Simulation summary

beta-MoSi2 [P6222] (+1.2% biaxial strain in the (10-10) plane) was studied in r²SCAN, where its average volume per atom equals 13.5 Å³/atom. In experiments on unstrained MoSi2 (I4/mmm), the volume is 13.42 Å³/atom (diffraction). Within HSE, Cd1 Cu1 [P4/mmm] is found to have an average volume per atom of 16.2 Å³/atom. Within revTPSS, InBN2 [I-42d] is found to have an average volume per atom of 9.7 Å³/atom. Within PET-MAD-S 1.6 (machine-learned potential), Ca1 F6 Th1 [Fm-3m] is found to have an average volume per atom of 22.5 Å³/atom. Ge1 Pd1 Si1 Zr1 [Pmn2_1] was studied in SG4, where its average volume per atom equals 16.1 Å³/atom. Re1 Ta4 [R-3m] was studied in MACE-MPA-0 (machine-learned potential), where its average volume per atom equals 17.3 Å³/atom. Cu2 Hg1 Se2 Si1 Te2 [Fmm2] was studied in GGA-PBEsol, where its average volume per atom equals 24.6 Å³/atom. Within GGA-PBEsol, ferroelectric LiTaO3 is found to have an average volume per atom of 10.5 Å³/atom. Experiment gives LiTaO3 (R3c) a volume of 10.56 Å³/atom (diffraction).